Compound & Symmetry & System & Functional & Remark & Result & measured \\
\hline
C14 YOs2 & P63/mmc & - & PBEsol & - & lowest Γ-point phonon frequency excluding acoustic modes (imaginary reported as negative) 41.46 cm⁻¹ & - \\
rock-salt PbTe & Fm-3m & +1.5% biaxial strain in the (001) plane & TASK & - & theoretical minimum direct band gap 1.633 eV & unstrained PbTe (rocksalt, Fm-3m): smallest direct gap = 0.32 eV (300 K, direct) \\
B2AsSb & P-4m2 & +3% biaxial strain in the (100) plane & PBEsol on HSE06 bands + spin-orbit coupling & doubtful & cross-plane electron mobility (normal to the strained plane, 300 K) 337.1 cm2/V·s; direction-averaged hole drift mobility at room temperature 2795 cm2/V·s; μ$_h$ (strain-plane average, 300 K) 1606 cm2/V·s; hole mobility μ$_h$ normal to the plane of strain at room temperature 5174 cm2/V·s & - \\
carbon (C) & R$\bar{3}$m & -3% biaxial strain in the (0001) plane & LDA & - & E$_{strain}$ 67.57 meV per atom; avg. in-plane stress (+ = tension) -43.99 GPa & - \\
NaInO2 & R-3m & +3.6% biaxial strain in the (0001) plane & PBEsol & - & polycrystalline transverse sound velocity 3.063 km s⁻¹; θ$_D$ from elastic constants 429.6 K & - \\
wurtzite ZnO & P63mc & at 2 GPa & PBEsol & - & conduction-band effective mass 0.14 m0 & ZnO (P63mc) at ambient pressure: electron mass = 0.24 m_e (298 K) \\
Ti2NbRu3 & P4/mmm & - & PBEsol & - & lowest Γ-point phonon frequency excluding acoustic modes (imaginary reported as negative) 105.8 cm⁻¹ & - \\
AlTi$_2$N MAX phase & - & at 15 GPa & PET-OMAD-S (machine-learned potential) & - & volume 11.8 A^3/atom & - \\
AlSb & F-43m & +1.5% uniaxial strain along [110] & revPBE+D3 & - & theoretical VBM–CBM gap 1.22 eV & unstrained AlSb (F-43m): band gap = 1.6 eV \\
AlBAs2 & R3m & at 15 GPa & PBEsol & - & volume 16.0 A^3/atom & - \\
hcp yttrium & P6$_3$/mmc & +1.5% biaxial strain in the (11-20) plane, other dimensions held & PBEsol & - & dimensionless electron–phonon coupling λ$_{el}$-ph 0.641; electron MFP at room temperature 2.150 nm & unstrained Y (α, P63/mmc): electron–phonon coupling constant = 0.3 \\
ceria (cerium(IV) oxide) & - & +1.5% biaxial strain in the (001) plane & WC & doubtful & conduction-band effective mass 3.40 m0 & - \\
tantalum arsenide (TaAs) & I4$_1$md & - & PBEsol & - & G$_H$ 99.78 GPa; Young's modulus (Voigt–Reuss–Hill average) 255.0 GPa; elastic stiffness c11 308.1 GPa; elastic stiffness c12 168.7 GPa; elastic stiffness c13 132.5 GPa; elastic stiffness c33 255.9 GPa & - \\
bromellite (beryllia) & - & at 3 GPa & PBEsol & - & elastic stiffness c13 97.44 GPa; elastic stiffness c33 491.6 GPa; elastic stiffness c44 138.8 GPa; isotropic Poisson ratio (VRH) 0.221; polycrystalline longitudinal sound velocity 11.96 km s⁻¹; polycrystalline transverse sound velocity 7.157 km s⁻¹ & BeO (P63mc) at ambient pressure: C13 = 88.48 GPa (single crystal, 300 K), C33 = 491.6 GPa (single crystal, 300 K), Poisson's ratio = 0.26 (ceramic); BeO (bromellite, P63mc) at ambient pressure: transverse speed of sound = 7.345 km/s (polycrystal, 298 K, ultrasonic interferometry); BeO (wurtzite, P63mc) at ambient pressure: C44 = 147.7 GPa (298 K, ultrasonic), longitudinal speed of sound = 12.391 km/s (298 K, Hill average of single-crystal elastic constants, ultrasonic pulse) \\
Al$_4$Sr & I4/mmm & - & PBEsol & doubtful & DOS near E$_F$ (about ±0.2 eV) 0.240 states/eV per atom & - \\
Cr3Si-type V$_3$Ge & - & - & MACE-MPA-0 (machine-learned potential) & - & volume 13.1 A^3/atom & volume = 13.61 Å³/atom (diffraction) \\
antifluorite disodium sulfide & Fm$\bar{3}$m & +2% biaxial strain in the (001) plane & HSE06@PBE & - & theoretical VBM–CBM gap 3.36 eV & - \\
AgRhO2 & R-3m & on the lattice of NaRhO2 & mBJ & - & theoretical VBM–CBM gap 1.70 eV & - \\
TaTiN$_2$ & P$\bar{6}$m2 & - & PET-OMat-S (machine-learned potential) & without LO-TO splitting & maximum zone-center phonon frequency (no LO-TO splitting) 683 cm⁻¹ & - \\
OsO2 & P42/mnm & - & PW91 & - & DOS near E$_F$ (about ±0.2 eV) 0.509 states/eV per atom & - \\
TaHfCN & P3m1 & on the lattice of HfZrCN & PBEsol & - & average nearest-neighbor distance ⟨d$_{NN}$⟩ 2.268 Å; Ta-site bond length averaged over the 6 nearest neighbours 2.267 Å & - \\
CaF2-type Ga$_2$Pt & - & on the lattice of AuGa2 & PBEsol & doubtful & intrinsic resistivity at 300 K 16.2 μΩ-cm & unstrained Ga2Pt (Fm-3m): resistivity = 19.05 μΩ cm (single crystal, 293 K, four-probe) \\
iridium (Ir) & - & - & r2SCAN & - & dimensionless electron–phonon coupling λ$_{el}$-ph 0.429; electron MFP at room temperature 8.518 nm & electron–phonon coupling constant = 0.33 (by McMillan's formula, from Tc and Debye temperature, assuming mu* = 0.13) \\
AlCuNi & I4mm & - & PET-OMat-S (machine-learned potential) & - & enthalpy of formation -0.35 eV per atom & - \\